ST12 Ge, (001)-plane biaxial strain: -0.5% / MACE-MPA-0 (machine-learned potential) / V/N: 21.8 Å³/atom [experiment: unstrained Ge (P43212): volume 20.45 Å³/atom (diffraction)]